{"compound": "rhombohedral Sb2Se2Te", "space_group": "R-3m", "method": "vdW-DF", "volume [Å³/atom]": 32.7, "experiment": "Sb2Se2Te (R3m): volume 28.79 Å³/atom (diffraction)"}
{"compound": "orthorhombic Hf2ZrGeO8", "space_group": "Amm2", "method": "PBEsol+U", "calculated smallest direct gap [eV]": 2.346}
{"compound": "PdSeS", "space_group": "Pca21", "system": "+2.25% shear strain between [010] and [001]", "method": "PBEsol", "energy relative to the unstrained cell [meV/atom]": 0.180, "shear stress [GPa]": 0.131}
{"compound": "orthorhombic PAsO4", "space_group": "Pnma", "system": "-3% biaxial strain in the (100) plane", "method": "rev-vdW-DF2", "energy relative to the unstrained cell [meV/atom]": 11.40, "mean in-plane stress, positive in tension [GPa]": -4.711}
{"compound": "B2 MgAu", "method": "PET-OMat-S (machine-learned potential)", "remark": "without LO-TO splitting", "top optical phonon [cm-1]": 188}
{"compound": "rhombohedral intermetallic Fe2RuNi2", "space_group": "R-3m", "method": "MACE-MPA-0 (machine-learned potential)", "elastic constant C44 [GPa]": 61.29}
{"compound": "tetragonal BaCa2PbO (barium calcium lead oxide)", "space_group": "P4/mmm", "system": "+0.5% biaxial strain in the (100) plane", "method": "SevenNet-0 (machine-learned potential)", "remark": "without LO-TO splitting", "top optical phonon [cm-1]": 255}
{"compound": "2H-Si", "method": "GFN1-xTB (tight binding)", "volume [Å³/atom]": 22.0, "experiment": "Si (Fd-3m): volume 20.02 Å³/atom (diffraction)"}
{"compound": "trigonal IrPtO4 (iridium platinum oxide)", "space_group": "P-3m1", "system": "+1.6% biaxial strain in the (0001) plane, other dimensions held", "method": "PBEsol", "density of states within about 0.2 eV of the Fermi level [states/eV per atom]": 0.458}
{"compound": "tetragonal YGaAl2N4 (yttrium gallium aluminum nitride)", "space_group": "P-42m", "system": "+3.6% shear strain between [110] and [001]", "method": "HSE06@PBE", "calculated band gap [eV]": 3.04}
{"compound": "2H-CuGaO2", "space_group": "P63/mmc", "system": "+3% biaxial strain in the (0001) plane, other dimensions held", "method": "PBE", "energy relative to the unstrained cell [meV/atom]": 16.92, "mean in-plane stress, positive in tension [GPa]": 7.724}
{"compound": "orthorhombic ordered W0.5Mo0.5O3", "space_group": "Pmn21", "method": "r2SCAN+rVV10", "calculated smallest direct gap [eV]": 2.612}